DFT results

Formula & Space group & System & measured & Theory & Remark & Result \\
\hline
Al5InP3As3 & P1 & - & - & PET-OMAD-S (machine-learned potential) & - & heat of formation -0.44 eV/atom \\
TaSSe & P63mc & two-dimensional crystal, 1 layer thick & - & PBE+D3(BJ) & doubtful & work function Φ 5.46 eV \\
ScNbGa2 & - & (110)-cut slab, around 8 angstroms thick, outermost niobium swapped out for titanium & - & WC & - & calculated electronic band gap 0.00 eV \\
In3Ga2P3As2 & R3m & - & - & MACE-MPA-0 (machine-learned potential) & - & heat of formation -0.26 eV/atom \\
AgAu3In4N4I4 & C2 & - & - & DFT-PBE & - & avg. distance from Ag to its 2 NNs 2.181 Å; avg. distance from Au to its 2 NNs 2.102 Å \\
Si4H & - & two-dimensional crystal, Cl substituted for the outermost H atoms & - & HSE06@PBE & - & ionization energy 6.04 eV \\
K2S3 (potassium trisulfide) & Cmc21 & (100) surface plane, 3.6 Å thick film & - & DFT-PBEsol & - & EA 2.90 eV \\
LiCu2P2(100) surface & I4/mmm & 3.9 Å thick film & - & SevenNet-l3i5 (machine-learned potential) & - & surface formation energy 0.60 J m-2 \\
InP (indium phosphide) & - & (110) surface plane, 16.6 Å thick film & electron affinity 4.38 eV (single crystal, (110) face, photoelectric threshold minus gap) & DFT (LDA) & - & EA 4.49 eV \\
Ba4Zr2SnPbO12 & I4/mmm & - & - & DFT-PBE & - & bulk modulus 134 GPa \\
MnBi (manganese bismuth) & P63/mmc & (10-10) surface plane, 11.0 Å thick film & - & DFT-r2SCAN & - & magnetic moment per atom 1.85 μB per atom \\
NiSbTe4 & P2/m & neutral Ni vacancy, 24-atom cell & - & DFT-PBE & - & mean radial displacement of the defect's first coordination shell (positive outward) 0.207 Å; displacement d_max of the most displaced host atom 0.464 Å \\
GaAlB2N4(11-20) surface & P3m1 & 4.3 Å thick film & - & DFT-PBE & - & calculated minimum direct energy gap 1.518 eV \\
ZrSn3Se8 & P-3m1 & - & - & optB88-vdW & - & heat of formation -0.53 eV/atom \\
HfTiSi2(010) surface & Pmc21 & 15.3 Å thick film & - & DFT-PBE & - & average DOS within approximately ±0.2 eV of the Fermi level 0.605 states/eV per atom \\
Cs2ClI & R-3m & neutral Cl self-interstitial, 28-atom supercell, referenced to the pure elements & - & MACE-MPA-0 (machine-learned potential) & - & formation energy E_f -1.19 eV \\
β-Y2Si2O7 & C2/m & - & - & DFT-PBE & doubtful: it includes the strain energy of another functional's geometry & heat of formation -3.26 eV/atom \\
L10 CoPt & P4/mmm & - & volume 13.34 Å³/atom (diffraction) & EAM (force field) & - & average volume per atom 12.9 Å3/atom \\
ZrTi2NbB8 & Cmmm & - & - & DFT-r2SCAN & - & avg. distance from Ti to its 12 NNs 2.427 Å \\
Ga3Al2As3Sb2(100) surface & I-4m2 & 8.4 Å thick film & - & SCAN & - & ionization energy 4.97 eV \\
SnPtS4 & P3m1 & Cr substituting for Pt, on 1 of 4 sublattice sites & - & rev-vdW-DF2 & - & length of lattice vector a 3.613 Å; unit cell dimension c 11.00 Å; avg. dopant–NN distance (6 neighbors) 2.408 Å; ΔV_atom/V_atom -1.728 % \\
α-mercuric iodide & P42/nmc & two-dimensional crystal, 2 ML & bulk HgI2 (tetragonal, P42/nmc): band gap 2.13 eV (298 K) & r2SCAN+D3(BJ) & - & calculated minimum direct energy gap 1.838 eV \\
Ti6CP5 & P2/m & O substituting for P (site 2 of 3), 20% O & - & DFT-PBE & - & average DOS within approximately ±0.4 eV of the Fermi level 0.575 states/eV per atom \\
Ba2CaB2O6(100) surface & C2/m & 8.4 Å thick film & - & AM05 & doubtful & calculated electronic band gap 3.81 eV \\